Calculated properties

Task: estimate the DFT-r2SCAN result for B11 TiAu (-0.8% uniaxial strain parallel to [001]).
Answer: V/N 16.8 Å^3/atom
Experiment gives unstrained TiAu (Pm-3m) a volume of 17.23 Å³/atom (diffraction).